compound  space group  system  theory  remark  result  observed
Cr3C2  Cmcm  Co substituting for Cr (site 1 of 2), 1 in 18  HSE06  -  substitution energy 0.22 eV  -
trigonal YInSn(112̄0) slab  P3m1, no. 156  film 9.1 angstroms in thickness  PBEsol  -  E_surf 0.57 J/m²  -
monoclinic In₆AlP₃As₄  Cm, no. 8  Si substitutional on As (site 4 of 4), 1 out of 12  MS1  -  D(E) averaged from about 0.4 eV below to about 0.4 eV above EF 0.403 states/eV per atom  -
RbNiBr3  P63/mmc  (10-10) surface, 18.8 Å film  PBEsol  not the ground state  total magnetic moment per atom 0.40 μ_B/atom  -
Y5Ni2Sn  Fmmm  neutral Sn-on-Ni antisite, 32-atom cell, from the pure elements  r2SCAN  -  E_form -1.06 eV  -
rhombohedral perovskite lanthanum gallium oxide  -  Eu substitutional on La, 1 out of 8  HSE06  -  calculated widest gap in the density of states around EF 3.505 eV; calculated energy separation between the highest filled and lowest empty states 2.069 eV; net spin magnetic moment per cell 6 μ_B; maximum spin magnetic moment on a single atom 5.920 μ_B  undoped LaGaO3 (Pnma): band gap = 4.4 eV
Fr2TeS2  Cmc21  (110) surface, 19.2 Å film  TASK  -  calculated min. direct gap 2.274 eV  -
WSTe  Pm  sheet, 2 layers  sX-LDA  -  CBM effective mass 0.43 m_e  -